Simulation summary

According to PBEsol, Pb2Cd2SnS5 (No. 107) (biaxially strained by +1% in the (110) plane) has an atomic volume of 23.5 Å³ per atom.
In the lab, unstrained MoSi2 (I4/mmm) shows a volume of 13.42 Å³/atom (diffraction). At the r2SCAN level, C40 MoSi2 (uniaxial [11-20] strain of -1.5%) shows an atomic volume of 13.2 Å³ per atom.
According to PET-MAD-S 1.6 (machine-learned potential), Zr6MoWN12 (No. 8) has an atomic volume of 12.4 Å³ per atom.
In the lab, Ti2Ni (Fd-3m) shows a volume of 15.11 Å³/atom (diffraction). At the PBEsol level, Ti2Ni (No. 140) shows an atomic volume of 14.4 Å³ per atom.
According to MACE-MPA-0 (machine-learned potential), MgZn4Se2Te3 (No. 160) (uniaxial [11-20] strain of +2%) has an atomic volume of 28.5 Å³ per atom.
According to r2SCAN, Mg2La3LuO8 (No. 38) has an atomic volume of 13.1 Å³ per atom.
According to SCAN+rVV10, TiTe3 (No. 123) has an atomic volume of 28.1 Å³ per atom.
According to OFR2, Ba2SrScO6 (No. 225) (at 8 GPa) has an atomic volume of 15.2 Å³ per atom.